DFT results

MgCs₂Br₄ (I4/mmm) was studied in GGA-PBEsol, where its compression modulus equals 17 GPa. A La-on-Ba substitution (La_Ba) in Rh₃BaGe₂ (P6/mmm) (site fraction 1/6) was studied in HSE, where its substitutional energy equals -1.21 eV. CdNa₂SiS₄ (I4̄2m) was studied in HSEsol, where its theoretical bandgap energy equals 3.63 eV. Within HSE, the (001) surface plane of In₂IrLa (Cmcm) (thickness t = 12.2 Å) is found to have a density of states N(E) averaged over approximately EF ± 0.2 eV of 0.493 states/eV per atom. A neutral Ca vacancy (V_Ca) in Pt₂YCa (P4/mmm) (32-atom supercell) was studied in r2SCAN+SOC, where its density of states N(E) averaged over approximately EF ± 0.4 eV equals 0.394 states/eV per atom. Within PBEsol+SOC, the (101) surface of RhCo (P4/mmm) (10.5 Å film) is found to have a density of states N(E) averaged over approximately EF ± 0.2 eV of 1.638 states/eV per atom, a highest spin moment of any atom of 1.909 μ_B and a maximum magnitude of the site-projected orbital moment of 0.114 μ_B. A (010)-oriented slab of CuAu₅ (thickness ≈ 8 Å, indexed as {11-20} in the underlying hexagonal cell, Ag substituted for the outermost Au) was studied in r²SCAN (remark: doubtful), where its density of states N(E) averaged over approximately EF ± 0.2 eV equals 0.364 states/eV per atom. The (0001) surface plane of ZrAg₂Cl₆ (R3̄) (thickness t = 11.7 Å) was studied in r²SCAN, where its EA equals 4.36 eV. A (11-20) film of Ta2Nb2C3 (about 8 Å thick (on the ordered crystal's own axes), with V for the outermost Ta) was studied in GGA-PBEsol, where its net magnetic moment μ equals 0.07 μB/atom. Cd₄P₇Te (P1) (distant pair) was studied in r2SCAN-L (remark: doubtful: it includes the strain energy of another functional's geometry), where its energy change ΔE on forming the pair from isolated defects equals -0.665 eV. Within r2SCAN+rVV10, a Co-on-Mn substitution (Co_Mn) in manganese aluminum (MnAl) (Pm3̄m) (site fraction 1/16) is found to have a density of states N(E) averaged over approximately EF ± 0.4 eV of 0.516 states/eV per atom, a DOS spin polarization near EF of -34.06 %, a total spin moment ms of the cell of 48.92 μ_B and a highest spin moment of any atom of 3.419 μ_B. The (101̄0) surface plane of Ti₂Si (P6̄2m) (thickness t = 11.8 Å) was studied in DFT-LDA (remark: doubtful: it includes the strain energy of another functional's geometry), where its surface energy σ equals 2.65 J m-2. Within r²SCAN, Nb2CoIr5 (I4/mmm) is found to have a formation enthalpy of -0.55 eV atom⁻¹. Within r²SCAN, a Ta-on-Ge substitution (Ta_Ge) in half-Heusler PtTiGe (F4̄3m) (site fraction 1/8) is found to have a total spin moment ms of the cell of 1 μ_B and a highest spin moment of any atom of 0.222 μ_B. Sr2SeBr2 (R-3m) was studied in HLE17, where its electron band mass equals 0.85 m0. Within r2SCAN+D3(BJ)-ATM, the (001) surface plane of V₂Al₂O₇ (C2/c) (thickness t = 14.5 Å) is found to have an E_vac − E_VBM of 4.98 eV. LaCrAs2 (R-3m) was studied in r²SCAN, where its lattice parameter a equals 4.073 Å, its c-axis length equals 18.57 Å, its density equals 6.363 g/cm3, its average nearest-neighbour interatomic distance equals 2.737 Å and its minimum distance between any two atoms equals 2.646 Å. A (001) film of Cu2Al (about 8 Å thick ({0001} on the underlying hexagonal axes), with Sn for the outermost Al) was studied in r²SCAN, where its density of states N(E) averaged over approximately EF ± 0.2 eV equals 0.346 states/eV per atom. Within BLYP, ScLiNaSbS₄ (P2/m) (remark: doubtful) is found to have an electron band mass of 0.51 m0. Within vdW-DF2, an atomically thin sheet of VHf₂S₄Te₂ is found to have a density of states N(E) averaged over approximately EF ± 0.4 eV of 0.415 states/eV per atom, a DOS spin polarization near EF of 73.32 % and a highest spin moment of any atom of 1.667 μ_B. CoIrTiGe (I4̄m2) was studied in SevenNet-l3i5 (machine-learned potential), where its lowest optical phonon frequency at Γ (imaginary shown as negative) equals 56.01 cm^-1. A neutral O vacancy (V_O) (4-fold site) in BiFeO₄ (Cmmm) (24-atom supercell) was studied in PBEsol+DMFT, where its maximum dynamically screened moment of a d shell in the paramagnetic state equals 4.662 μ_B and its largest unscreened (instantaneous) d-shell local moment equals 4.696 μ_B. SnSi₂Se₆ (C2/c) was studied in M06-SX, where its theoretical bandgap energy equals 2.51 eV. Within r²SCAN, a Ni-on-Ru substitution (Ni_Ru) (next to 1 Hf and 7 Sc) in Ru₃HfSc₂ (P3̄m1) (site fraction 1/18) is found to have a substitutional energy of -0.10 eV. The (010) surface plane of VAgK₂S₄ (Fddd) (thickness t = 16.1 Å) was studied in HSE, where its EA equals 3.63 eV. The (11-20) surface of TaWCN (P-6m2) (7.3 Å film) was studied in r²SCAN, where its electron work function equals 4.65 eV. The (110) surface plane of Zn₃Au₂Ni (P4/mmm) (thickness t = 8.5 Å) was studied in HSE (remark: doubtful), where its density of states N(E) averaged over approximately EF ± 0.2 eV equals 0.299 states/eV per atom. Within DFT-LDA, the (112̄0) surface plane of InCdSbS (R3m) (thickness t = 4.4 Å) (remark: doubtful: it includes the strain energy of another functional's geometry) is found to have a surface energy σ of 0.36 J m-2. Within MS-PBEl, YC2 (Fmmm) is found to have a volume per atom of 14.1 Å³/atom. Experiment gives YC2 (I4/mmm) a volume of 13.95 Å³/atom (diffraction). A neutral As vacancy (V_As) (site 1 of 2) in ordered AlAs₀.₈Sb₀.₂ (Imm2) (30-site supercell, all Δμ = 0 relative to the elemental phases) was studied in r2SCAN+rVV10, where its E_form equals 4.32 eV. Within HSE, an Y-on-Rh substitution (Y_Rh) in A15 RhCr₃ (Pm3̄n) (25% Y substitution) is found to have a density of states N(E) averaged over approximately EF ± 0.4 eV of 0.777 states/eV per atom. A Cd-on-In substitution (Cd_In) in ordered ZrIn₀.₅Al₀.₅ (I4̄m2) (11.1% Cd substitution) was studied in DFT-LDA, where its density of states N(E) averaged over approximately EF ± 0.4 eV equals 0.679 states/eV per atom.